Simulation summary

IrCoSi2 (P2_1, No. 4) ((001) plane strained biaxially by -0.5%) was studied in MACE-MPA-0 (machine-learned potential), where its energy difference ΔE with respect to the unstrained lattice equals 0.639 meV atom⁻¹ and its average in-plane normal stress (+ tensile, − compressive) equals -1.700 GPa.

NbW2Mo3S6Se6 (P-62m) was studied in DFT (LDA) (remark: doubtful), where its density of electronic states g(E) within roughly 0.4 eV on either side of the Fermi level equals 0.197 states/eV per atom.

Within PET-OMat-S+D3(BJ) (machine-learned potential), HfPtSe4 (P2/m, No. 10) ((100) plane strained biaxially by +1%) is found to have an energy difference ΔE with respect to the unstrained lattice of 1.566 meV atom⁻¹ and an average in-plane normal stress (+ tensile, − compressive) of 1.084 GPa.

A 2D slab of Ge2PBr (in-plane εxx = εyy = -1%) was studied in PET-OMAD-S (machine-learned potential), where its energy difference ΔE with respect to the unstrained lattice equals 1.218 meV atom⁻¹ and its average in-plane stress (tensile positive) equals -0.974 N/m.

YAlN2 (P-6m2, No. 187) was studied in DFT-r2SCAN, where its calculated bandgap energy equals 0.9 eV.

fergusonite LaNbO4 (C2/c) (+1% biaxial strain in the (010) plane) was studied in DFT-PBEsol, where its cell length a equals 7.321 Å, its b equals 11.33 Å, its c lattice constant equals 5.209 Å, its mass density equals 5.955 g/cm3, its average nearest-neighbor distance ⟨dNN⟩ equals 1.980 Å and its shortest Nb nearest-neighbour distance equals 1.856 Å. As measured, LaNbO4 (monoclinic fergusonite, C2/c) has a = 5.558, b = 11.529, c = 5.201 Å (300 K, I2/a setting, powder XRD, on the paper's own axes). As measured, unstrained LaNbO4 (monoclinic, C2/c) has a density of 5.906 g/cm³ (powder, X-ray density, XRD unit cell).

Within DFT-r2SCAN, AgScF4 (R-3m, No. 166) is found to have a me* of 0.64 m_e.

Within PBE+D3(BJ), Pb6C5Ge (P31m, No. 157) is found to have an E_f of 1.3 eV/atom.

Within SevenNet-l3i5 (machine-learned potential), CoPtPdZn (Pmm2, No. 25) ((100) plane strained biaxially by -1%) is found to have an energy difference ΔE with respect to the unstrained lattice of 2.002 meV atom⁻¹ and an average in-plane normal stress (+ tensile, − compressive) of -2.274 GPa.

WReO6 (P4/mmm) was studied in SevenNet-0 (machine-learned potential), where its average volume per atom equals 14 A^3/atom.

MnFe2Ni9 (P4/mmm, No. 123) ((001) plane strained biaxially by +1.5%) was studied in MEAM (force field), where its average volume per atom equals 11 A^3/atom.

NiPdGe (P4/nmm) was studied in DFT-PBEsol, where its average volume per atom equals 13 A^3/atom.

Within rev-vdW-DF2, Ge2SbAsTe5 (P3m1) (-1.5% biaxial strain in the (0001) plane) (remark: doubtful: the gap is so narrow that the bands may be crossed or inverted) is found to have a calculated bandgap energy of 0.1 eV.

Within DFT-PBE, Cu3NbS4 (P-43m, No. 215) (with the lattice vectors of Cu3VS4) is found to have a me* of 1.24 m_e.

Within DFT-PBE, LiVF5 (C2/c, No. 15) (NSP calculation) is found to have an average volume per atom of 13 A^3/atom.

SnSe2 (I-42d) was studied in HSE06@PBE, where its calculated direct band gap equals 2.075 eV. In the lab, SnSe2 (CdI2 type, P-3m1) shows a smallest direct gap of 1.97 eV (single crystal, 77 K, allowed direct transitions, optical absorption edge).

SnSi3O8 (C2/m, No. 12) (under uniaxial strain of -2% in the [010] direction) was studied in rigid-ion Morse (force field), where its energy difference ΔE with respect to the unstrained lattice equals 4.336 meV atom⁻¹ and its axial stress under uniaxial loading (tensile positive) equals -7.797 GPa.

InGaAsSb (P3m1, No. 156) ((0001) plane strained biaxially by +0.5%) was studied in DFT-PBE, where its density of electronic states g(E) within roughly 0.2 eV on either side of the Fermi level equals 0.119 states/eV per atom, its energy difference ΔE with respect to the unstrained lattice equals 0.402 meV atom⁻¹ and its average in-plane normal stress (+ tensile, − compressive) equals 0.452 GPa.

Na3Ni3CrO8 (R-3m, No. 166) was studied in PBE+U, where its total magnetic moment per atom equals 0.3 Bohr magnetons per atom.

wurtzite InAs was studied in GFN1-xTB (tight binding), where its modulus of rigidity (Hill average) equals 14.87 GPa, its isotropic Young's modulus in the Voigt–Reuss–Hill (VRH) scheme equals 40.79 GPa, its c11 equals 73.61 GPa, its c12 equals 44.10 GPa, its c13 equals 37.64 GPa and its c33 equals 90.81 GPa. In experiments on InAs (F-43m), the shear modulus is 28 GPa and the Young's modulus is 74 GPa.

Within PBE+U, Co2Te3O9 (P6_3/m, No. 176) is found to have a total magnetic moment per atom of 0.0 Bohr magnetons per atom.

PbTi2SnS6 (P4/mmm) was studied in rev-vdW-DF2 (remark: doubtful), where its density of electronic states g(E) within roughly 0.2 eV on either side of the Fermi level equals 0.266 states/eV per atom.

Co2PtNi5 (P4/mmm, No. 123) was studied in revPBE, where its total magnetic moment per atom equals 0.9 Bohr magnetons per atom.

CdMnTi2O6 (R3) (+1.5% biaxial strain in the (0001) plane) was studied in MACE-MPA-0 (machine-learned potential), where its average volume per atom equals 12 A^3/atom.